[r2SCAN meta-GGA] Co5Al [P4/mmm]: V/N = 11 Å³/atom
[HSE06 hybrid DFT] MoGaAl [Cmcm]: V/N = 15 Å³/atom
[r2SCAN+rVV10] LiCa2IBr2ClF [P-1]: V/N = 30 Å³/atom
[HSE06 hybrid DFT] Ba3Cu2ScInO5Te2 [Cmmm]: V/N = 19 Å³/atom
[r2SCAN+U] La3NiAlO7 [P6_3]: V/N = 14 Å³/atom
[r2SCAN meta-GGA] LaPt4Hg [P6_3mc]: V/N = 19 Å³/atom
[r2SCAN meta-GGA] double perovskite La2NiOsO6: V/N = 12 Å³/atom
[r2SCAN+rVV10] caesium tungstate [Fmm2]: V/N = 23 Å³/atom
[r2SCAN+rVV10] LiVSiS3 [P-31m]: V/N = 17 Å³/atom
[DFT (PBEsol)] Ti2Ge3N [P63/mmc]: V/N = 15 Å³/atom
[r2SCAN+rVV10] Cs2InAsTe [Pbcm]: V/N = 42 Å³/atom
[r2SCAN meta-GGA] SrAuAl [P-6m2]: V/N = 26 Å³/atom
[r2SCAN+rVV10] RhPt2SnBi2 [P-3m1]: V/N = 21 Å³/atom
[r2SCAN meta-GGA] LiAlC [P4/nmm]: V/N = 11 Å³/atom
[r2SCAN meta-GGA] M'-lutetium orthotantalate: V/N = 12 Å³/atom [measured: volume = 11.92 Å³/atom (diffraction)]
[r2SCAN meta-GGA] Ta2W4Mo3 [I4mm]: V/N = 16 Å³/atom